First-principles data

- ThSi2-type YSi₂ [I4₁/amd]: GGA-PBEsol theoretical band gap 0.0 eV [expt.: YSi2 (phase not stated): band gap 0 eV (metallic, no gap)]
- tetragonal VNbC₂ [P4/mmm], (1,1) superlattice: HSE06 theoretical band gap 0.0 eV
- BaCaO4 [Cmme], 2 + 2 superlattice: B1WC theoretical band gap 3.8 eV
- orthorhombic NbScO₄ [P2₁2₁2]: HSEsol theoretical band gap 4.1 eV [expt.: NbScO4 (monoclinic wolframite-type, P2/c): band gap 4.8 eV (powder, UV-vis diffuse reflectance)]